Calculated properties

Task: estimate the revPBE result for Nd2Zr2O7 (space group Fd-3m) (remark: 4f levels left out).
Answer: theoretical E_gap 3.63 eV

Task: estimate the HSEsol result for monoclinic H4B2O4 (space group #14).
Answer: formation energy per atom -1.46 eV/atom
When H4B2O4 (phase not stated) is measured, the formation enthalpy is -1410 kJ/mol (single crystal, 298.15 K, solution reaction calorimetry).

Q: What does r2SCAN give for cubic EuB6 (space group #221)?
A: The effective isotropic shear modulus μ is 116 GPa, the polycrystalline elastic modulus E is 280 GPa, the Poisson's ratio (polycrystalline average) is 0.204, the C11 is 454 GPa, the C12 is 9.4 GPa and the C13 is 9.4 GPa.
Experimentally, it has a C11 of 415 GPa (single crystal, 200 K, ultrasonic) and a C12 of 42 GPa (single crystal, 200 K, ultrasonic).

Q: What does MS2 give for 2-MnP4 (space group #2)?
A: The lattice parameter along the a axis is 5.094 angstrom, the b-axis lattice constant is 5.812 angstrom, the c-axis length is 5.862 angstrom, the interaxial angle alpha is 107.51 deg, the crystallographic angle β is 115.97 deg and the unit cell angle ∠(a, b) is 93.69 deg.
As measured, MnP4 (P-1) has a = 5.861, b = 5.104, c = 5.836 Å (diffraction, on the paper's own axes).

Task: estimate the HSEsol result for CaSnO3 (space group Pnma).
Answer: effective isotropic shear modulus μ 93.3 GPa, polycrystalline elastic modulus E 238 GPa, Poisson's ratio (polycrystalline average) 0.276, C11 322 GPa, C12 110 GPa and C13 130 GPa
In experiments on it, the shear modulus is 88 GPa (powder, ultrasonic interferometry).

Task: estimate the revPBE result for NaSmP2S6 (space group P21/c).
Answer: volume 24.4 Å³/atom
Experiment gives NaSmP2S6 (P21/c) a volume of 21.80 Å³/atom (diffraction).

Task: estimate the BLYP result for GdMnO3 (space group Pnma).
Answer: theoretical smallest direct gap 1.00 eV

Task: estimate the PBEsol result for monoclinic K6Yb3P5S20 (space group #15).
Answer: volume 27.8 Å³/atom

Q: What does HSE06+D3 give for C14 Laves phase NbFe2 (space group P63/mmc)?
A: The net spin moment is 1.65 Bohr magnetons per atom.

Task: estimate the HSE06+D3 result for fct FePt.
Answer: net spin moment 1.82 Bohr magnetons per atom
Measurements on it find a net moment of 1.7 μB/atom.

Q: What does rVV10 give for Si?
A: The effective isotropic shear modulus μ is 63.2 GPa, the polycrystalline elastic modulus E is 152 GPa, the Poisson's ratio (polycrystalline average) is 0.204, the C11 is 150 GPa, the C12 is 53.7 GPa and the C13 is 53.7 GPa.
Experimentally, it has a shear modulus of 64.1 GPa, a Young's modulus of 169 GPa (diamond, 298 K, in the (111) plane), a Poisson's ratio of 0.27 (diamond, single crystal, 300 K), a C11 of 166 GPa (diamond, single crystal, pure), a C12 of 64 GPa (cubic, single crystal, 298 K, adiabatic) and a C13 of 67.4 GPa (single crystal, sample axes, axes 1 and 2 not cube axes, laser ultrasonics group velocity).

Q: What does SCAN give for hexagonal Hg3AsS4Br (space group #186)?
A: The volume is 25.7 Å³/atom.

Task: estimate the revTPSS result for hexagonal Na2O2 (space group #189).
Answer: volume 12.6 Å³/atom
Measurements on Na2O2 (P-62m) find a volume of 12.48 Å³/atom (diffraction).

Task: estimate the RPA result for rock-salt AgBr (geometry: r2SCAN).
Answer: cohesive energy 2.41 eV/atom
As measured, AgBr (Fm-3m) has a cohesive energy of 477 kJ/mol, or 2.47 eV per atom (heats of formation).

Task: estimate the optB86b-vdW result for rhombohedral perovskite PrAlO3.
Answer: volume 10.8 Å³/atom
Experimentally, it has a volume of 10.78 Å³/atom (diffraction).

Q: What does G0W0 from r2SCAN give for defect chalcopyrite HgGa2Se4 (space group #82) (lattice parameters and atomic positions from r2SCAN+rVV10)?
A: The theoretical E_gap is 2.18 eV.
Experimentally, it has a band gap of 1.95 eV.

Q: What does MS2 give for L21 Ni2TaAl?
A: The lattice parameter along the a axis is 5.918 angstrom.
Measurements on it find a = 5.96 Å.

Task: estimate the rev-vdW-DF2 result for monoclinic Ag7PbP3S12 (space group #14).
Answer: theoretical E_gap 1.58 eV
Experiment gives Ag7PbP3S12 (monoclinic) a band gap of 2.09 eV.

Q: What does HSE06+D3 give for hcp Ho (space group P63/mmc)?
A: The volume is 30.2 Å³/atom.
When it is measured, the volume is 31.12 Å³/atom (diffraction).

Q: What does optB88-vdW give for monoclinic PbSiO3 (space group #13)?
A: The lattice parameter along the a axis is 11.243 angstrom, the b-axis lattice constant is 7.075 angstrom, the c-axis length is 13.054 angstrom and the crystallographic angle β is 119.43 deg.
In experiments on it, a = 11.195, b = 7.037 Å (single crystal, single-crystal X-ray diffraction, on the paper's own axes).

Q: What does revPBE give for cubic Ag3PO4 (space group #218)?
A: The formation energy per atom is -0.95 eV/atom.
Experimentally, it has a formation enthalpy of -990 kJ/mol (cubic, 298 K).

Q: What does r2SCAN0 give for monoclinic CaTiSiO5 (space group #15)?
A: The lattice parameter along the a axis is 6.543 angstrom, the b-axis lattice constant is 8.651 angstrom, the c-axis length is 6.995 angstrom and the crystallographic angle β is 113.81 deg.

Task: estimate the evGW0 result for trigonal CaZn2N2 (space group #164) (geometry: r2SCAN).
Answer: theoretical E_gap 2.07 eV
Experimentally, it has a band gap of 1.9 eV (crystalline CaZn2N2, powder, 300 K, optical absorption).

Q: What does r2SCAN give for K4Nb2S11 (space group Pca21)?
A: The lattice parameter along the a axis is 13.284 angstrom, the b-axis lattice constant is 7.484 angstrom and the c-axis length is 18.089 angstrom.
Experiment gives it a = 13.107, b = 7.471, c = 17.966 Å (293 K, diffraction, on the paper's own axes).